First-principles data

As measured, CsCuZrS3 (Cmcm) has a = 3.781 Å (single crystal, 293 K, single-crystal X-ray diffraction, on the paper's own axes).
Task: estimate the LAK result for CsCuZrS3 in #63.
Answer: unit-cell edge length a 3.839 Å, unit cell dimension b 15.580 Å and unit-cell parameter c 9.976 Å

When AlN (P63mc) is measured, the band gap is 6.1 eV (wurtzite, 0 K).
Task: estimate the B3LYP result for aluminium nitride.
Answer: calculated electronic band gap 6.12 eV